Computed values

Calculations on VW₂NbSi₈ (space group #123) with PET-OMat-S (machine-learned potential) (remark: without LO-TO splitting) yield a highest zone-center phonon of 405 cm⁻¹. With PET-OMat-S+D3(BJ) (machine-learned potential), we obtain for stannite Cu₂CdGeTe₄ (on the lattice of Cu2ZnGeTe4) (remark: without LO-TO splitting) a highest zone-center phonon of 246 cm⁻¹. With PBEsol, we obtain for VPd5 (space group Cmmm) (remark: without LO-TO splitting) a highest zone-center phonon of 230 cm⁻¹. With rev-vdW-DF2, we obtain for HfIrCu (space group Cmcm) (remark: without LO-TO splitting) a highest zone-center phonon of 234 cm⁻¹. With PET-MAD-S 1.6+D3(BJ) (machine-learned potential), we obtain for zinc blende mercury telluride (-2.4% biaxial strain in the (001) plane) (remark: without LO-TO splitting) a highest zone-center phonon of 114 cm⁻¹. Experiment gives HgTe (zinc blende, F-43m) a highest zone-centre phonon of 116 cm⁻¹ (film, 1.5 K, resonant Raman scattering). Calculations on Sr2EuAl (space group P4mm) with SevenNet-0 (machine-learned potential) (remark: without LO-TO splitting) yield a highest zone-center phonon of 169 cm⁻¹. With AM05, we obtain for RhPdO₂ (space group #166) (remark: without LO-TO splitting) a highest zone-center phonon of 675 cm⁻¹. As measured, it has a highest zone-centre phonon of 664 cm⁻¹ (delafossite, A1g, highest of Raman-active modes only, Raman scattering). Calculations on PdPtAgAl (space group I4/mmm) (on the lattice of PdPtAgGa) with PBEsol (remark: without LO-TO splitting) yield a highest zone-center phonon of 347 cm⁻¹. With r²SCAN, we obtain for NbMoSi₄C₆ (space group #156) (remark: without LO-TO splitting) a highest zone-center phonon of 807 cm⁻¹. With GAM, we obtain for Ga₃AlAs₃Sb (space group #160) (+2.4% shear strain between [0001] and [1-100]) (remark: without LO-TO splitting) a highest zone-center phonon of 313 cm⁻¹. Calculations on ScNbCo4 (space group F-43m) with optPBE-vdW (remark: without LO-TO splitting) yield a highest zone-center phonon of 334 cm⁻¹. Calculations on Cu2HgSnS4 (space group I-42m) (-0.8% uniaxial strain along [100]) with PBEsol (remark: without LO-TO splitting) yield a highest zone-center phonon of 338 cm⁻¹.